First-principles data

Compound	Space group	System	lab value	Functional	Remark	Volume [Å³/atom]
wurtzite BeTe	P63mc	-0.75% biaxial strain in the (0001) plane	-	PET-MAD-S 1.6 (machine-learned potential)	-	22.5
Ga7AlP3As5	Cm	-0.8% biaxial strain in the (001) plane	-	GFN1-xTB (tight binding)	-	22.9
ZrTaWC3 (zirconium tantalum tungsten carbide)	P-3m1, trigonal	P-3m1 ordered phase, 0% dissimilar pairs	-	PET-MAD-S 1.6 (machine-learned potential)	-	11.4
Ti2VCN2	C2/m	-	-	PBEsol	-	9.2
LaYAl2O6 (lanthanum yttrium aluminum oxide)	R32, rhombohedral	+1% (0001) biaxial strain	-	PET-MAD-S 1.6 (machine-learned potential)	-	10.7
P	Cmce, orthorhombic	at a pressure of 2 GPa	P (Cmce) at ambient pressure: volume = 19.03 Å³/atom (293 K, diffraction)	PBE+D3(BJ)	-	16.5
GeSi2O6	C2, monoclinic	uniaxial strain ∥ [001]: +0.8%	-	PBEsol	-	13.1
NbMoAs2	Pmm2	+2% biaxial strain in the (010) plane	-	PET-OMAD-S (machine-learned potential)	-	16.8
ordered W0.5Mo0.5O3	P4mm, tetragonal	-	-	LDA	-	13.6
ScTaO4	P-4m2	-	-	LDA	-	10.1
ordered Ga2P0.5Sb0.5Bi	I-42m, tetragonal	-	-	PET-MAD-S 1.6+D3(BJ) (machine-learned potential)	-	27.4
NaCdSb	Pnma	-	-	PBEsol	-	26.3
ordered PtGe0.5Si0.5	Pmc21, orthorhombic	+1% (001) biaxial strain	-	PBEsol	-	15.7
Ba2TiSnO6	P4/mmm	-1% biaxial strain in the (001) plane	-	AM05	-	13.2
CuO	P42/mmc	-1.2% biaxial strain in the (001) plane	unstrained CuO (C2/c): volume = 10.13 Å³/atom (diffraction)	PBEsol	-	10.6
InGa2N3	P3m1	-	-	PET-OMat-S (machine-learned potential)	-	13.2
TeBr2	P42/mnm, tetragonal	-	-	LDA	-	37.1
PbGe (lead germanide)	F-43m, cubic	-	-	AM05	-	32.2
β-ZrSi	Cmcm, orthorhombic	-0.75% (010) biaxial strain	unstrained ZrSi (Cmcm): volume = 17.49 Å³/atom (diffraction)	LDA	-	16.7
GeBiSbSe4	I-4m2	at 1.5 GPa	-	LDA	-	25.2
intermetallic LiCoSc2	Fm-3m, cubic	-	-	WC	-	16.1
8H-ZnS	-	uniaxial strain ∥ [0001]: +1%	unstrained ZnS (8-layer polytype, P63mc): volume = 19.71 Å³/atom (diffraction)	Stillinger-Weber (force field)	-	19.8
CoNi3Si4 (cobalt nickel silicide)	R3, rhombohedral	+3% (0001) biaxial strain	-	GFN1-xTB (tight binding)	doubtful: it relaxed to a cell whose proportions differ from the given one's by over 8%	13.4
hcp Nb	-	-	Nb (Im-3m): volume = 17.98 Å³/atom (diffraction)	SevenNet-0 (machine-learned potential)	-	19.0